* Cu3Ti2Ta2O12 [C2/m]: r2SCAN+U E_f -2.46 eV per atom
* AgGeAsO6 [P312]: r2SCAN E_f -1.06 eV per atom
* AuCr2SbO4 [P3]: r2SCAN+U+rVV10 E_f -1.75 eV per atom
* Ni3Pd11Sb2 [Pmmn]: r2SCAN E_f -0.19 eV per atom
* Fe5Si [P-3m1]: r2SCAN E_f -0.16 eV per atom
* strontium zirconium trioxide [R-3c]: r2SCAN E_f -3.58 eV per atom [measured: SrZrO3 (Pnma): formation enthalpy -1778.2 kJ/mol (298 K)]
* WMo2N [C222_1]: r2SCAN E_f -0.15 eV per atom
* MnPdPt [Pnma]: r2SCAN E_f -0.53 eV per atom
* YVCo3 [Fm-3m]: r2SCAN E_f 0.00 eV per atom
* Mg2MnWN4 [Pmn2_1]: HSE06 E_f -0.79 eV per atom
* cadmium(II) telluride [Pbca]: r2SCAN+rVV10 E_f -0.47 eV per atom [measured: CdTe (β, F-43m): formation enthalpy -100 kJ/mol]
* YCu2Si [P3m1]: r2SCAN E_f -0.53 eV per atom
* sodium tetrahydroaluminate [P2_1/c]: r2SCANh E_f -0.19 eV per atom [measured: NaAlH4 (I41/a): formation enthalpy -116 kJ/mol, or -0.201 eV per atom]
* Lu2FeCoC2 [P4_2/mcm]: PBEsol E_f -0.33 eV per atom
* Cu2CoSbO5 [C2/m]: r2SCAN+U+rVV10 E_f -1.15 eV per atom
* ScTiSbO6 [Pbcn]: r2SCAN+rVV10 E_f -2.85 eV per atom
* SnV2O5 [Cmcm]: r2SCAN+U E_f -2.27 eV per atom
* YbZnCl5 [P-1]: r2SCAN E_f -1.91 eV per atom
* AgNiPS4 [P42/mbc]: r2SCAN+rVV10 E_f -0.27 eV per atom
* high-pressure clinoenstatite (magnesium metasilicate) [C2/c]: r2SCAN E_f -3.06 eV per atom [measured: MgSiO3 (enstatite, Pbca): formation enthalpy -1546.8 kJ/mol (298 K)]
* ZrNbFe3Ga [P-3m1]: r2SCAN E_f -0.26 eV per atom
* TiV2O6 [P41212]: r2SCAN+U E_f -2.71 eV per atom
* SnF3 [P21/m]: r2SCAN+rVV10 E_f -2.63 eV per atom
* ScMnInBi3 [P4/nmm]: r2SCAN+rVV10 E_f -0.18 eV per atom
* diantimony tritelluride [R-3m]: vdW-DF3-opt2 E_f -0.11 eV per atom [measured: Sb2Te3 (rhombohedral, R-3m): formation enthalpy -56.5 kJ/mol, or -0.117 eV/atom (298 K)]
* Li3Mg2Ni2RuO8 [Cmm2]: r2SCANh E_f -2.00 eV per atom
* Ga2TaTe5 [P-1]: r2SCAN+rVV10 E_f -0.35 eV per atom
* ZrSnW2N6 [P3]: r2SCAN+rVV10 E_f -0.69 eV per atom
* AuSb2Xe2F12 [P-1]: r2SCAN+rVV10 E_f -1.96 eV per atom
* SrGeO2 [P2_1/m]: r2SCAN E_f -2.28 eV per atom
* alpha-beryllium dihydride: r2SCANh E_f -0.10 eV per atom [measured: BeH2 (phase not stated): formation enthalpy -4.55 kcal/mol (298 K)]
* Mg7Mo2O10 [C2]: r2SCAN+U E_f -2.64 eV per atom